Computed values

crystal & symmetry & system & measured & functional & remark & result \\
\hline
Ti2HfC3 & I4/mmm & - & - & DFT-PBE & - & D(E) averaged from about 0.2 eV below to about 0.2 eV above E_F 0.143 states/eV per atom \\
CaZn2P2 & P-3m1 & +1.5% biaxial strain in the (10-10) plane & - & MACE-MPA-0+D3(BJ) (machine-learned potential) & - & strain energy 3.844 meV atom⁻¹; mean in-plane stress σ_∥ (positive = tensile) 2.152 GPa \\
fluorite zirconium dioxide & - & - & - & DFT-PBEsol & - & average electron effective mass 0.75 mₑ \\
ordered In0.25Al0.75N & P3m1 & at 8 GPa & - & r²SCAN+D3(BJ)-ATM & - & lowest zone-center optical phonon frequency (negative if imaginary) 93.74 cm^-1; direction-averaged optical dielectric constant 4.788 \\
Nd3Co3GaAl8 & Pm-3m & - & - & DFT-PBE & - & mean atomic volume 17.9 A^3/atom \\
AgMg4As3 & P-6m2 & - & - & PET-OMAD-S (machine-learned potential) & - & mean atomic volume 21.9 A^3/atom \\
B2NP & P-6m2 & - & - & DFT (LDA) & without LO-TO splitting & highest optical phonon frequency at Γ 1374 cm^-1 \\
Tl2Y2S3O & Pm & - & - & MS2 & - & formation enthalpy -1.81 eV per atom \\
ordered Co2Hf0.5Zr0.5Si2 & C2/m & - & - & DFT-PBE & - & smallest first-neighbour distance of hafnium 2.888 Å; maximum first-shell bond length around hafnium 3.051 Å \\
Ti3IrSi4 & Pm & - & - & DFT-PBEsol & - & lattice parameter a 4.897 Å; cell parameter along the b axis 3.762 Å; c lattice constant 6.138 Å; theoretical density 6.584 g/cm³; mean nearest-neighbor separation 2.472 Å; β (conventional cell) 91.58 deg \\
hcp Sc & P63/mmc & - & C44 27.5 GPa (single crystal, 300 K), Poisson's ratio 0.28 (α), longitudinal speed of sound 5.57 km/s, transverse speed of sound 3.07 km/s (polycrystal, transducer transit time), Debye temperature 360 K (calorimetric, low-temperature limit) & MACE-MPA-0 (machine-learned potential) & - & elastic modulus C44 28.55 GPa; Hill-averaged Poisson ratio 0.210; longitudinal sound velocity v_l (polycrystalline) 5.019 km/s; transverse sound velocity v_t of the polycrystalline aggregate 3.042 km/s; Debye temperature from elastic constants 345.5 K \\
KCdI3 & Pm-3m & at 6 GPa & - & DFT-r2SCAN & - & mean atomic volume 35.2 A^3/atom \\
Nb2GaC MAX phase & P63/mmc & - & - & revTPSS & - & mean atomic volume 14.4 A^3/atom \\
GaTaC2 & R3m & - & - & MACE-MPA-0 (machine-learned potential) & - & formation enthalpy 0.28 eV per atom \\
Li2SbPO6 & R-3 & - & - & PET-MAD-S 1.6 (machine-learned potential) & - & bulk modulus B_0 190 GPa \\
BaAgAs & P6_3/mmc & - & a = 4.607, c = 8.915 Å (powder XRD) & DFT-PBEsol & - & lattice parameter a 4.571 Å; c lattice constant 8.926 Å; theoretical density 6.582 g/cm³; mean nearest-neighbor separation 2.912 Å \\
Zr6FeTe2 & P-62m & - & - & PET-OMat-S (machine-learned potential) & - & mean atomic volume 21.3 A^3/atom \\
TaRu & P4/mmm & +2% biaxial strain in the (110) plane & unstrained TaRu (P4/mmm): volume 15.79 Å³/atom (diffraction) & DFT-PBE & - & mean atomic volume 16.3 A^3/atom \\
simple cubic tin & - & - & Sn (I41/amd): volume 27.05 Å³/atom (diffraction) & DFT-r2SCAN & - & mean atomic volume 28.5 A^3/atom \\
ordered SnS0.5Se0.5 & Pmn2_1 & at 2 GPa & - & r²SCAN+rVV10 & - & mean atomic volume 24.6 A^3/atom \\
Sb2PAsS6 & Cm & - & - & PBE+D3(BJ) & - & theoretical density 3.699 g/cm³; mean nearest-neighbor separation 2.338 Å; lattice parameter a 6.684 Å; cell parameter along the b axis 11.70 Å; c lattice constant 6.691 Å; β (conventional cell) 111.7 deg \\
HfNbSe4 & P-4m2 & - & - & DFT-PBE & - & D(E) averaged from about 0.2 eV below to about 0.2 eV above E_F 0.872 states/eV per atom \\
TiSeTe & - & freestanding sheet, on the lattice of HfSeTe & - & DFT-PBEsol & - & mean nearest-neighbor separation 2.635 Å; separation of the outermost nuclei along the surface normal 3.059 Å; average distance from the Ti site to its 6 nearest neighbors 2.680 Å \\
RbAsF6 & R-3 & - & - & DFT-PBE & - & average electron effective mass 0.86 mₑ \\